Calculated properties

formula & symmetry & theory & result & measured \\
\hline
Ag2V2O7 & C2/m & HSE06 hybrid DFT & computed smallest valence-to-conduction band separation at the same k-point 1.55 eV & - \\
frohbergite (FeTe₂) & - & HSE06 hybrid DFT & computed smallest valence-to-conduction band separation at the same k-point 1.47 eV; computed SOC-corrected band gap 1.09 eV; computed min. direct gap (incl. SOC) 1.46 eV & band gap 0.35 eV (electrical transport) \\
P₂Br₄ & P1̄ & HSE06 hybrid DFT & computed smallest valence-to-conduction band separation at the same k-point 2.97 eV; computed SOC-corrected band gap 2.89 eV & - \\
Pu₂RbBr₇ & Cmmm & HSE06 hybrid DFT & computed smallest valence-to-conduction band separation at the same k-point 3.01 eV & - \\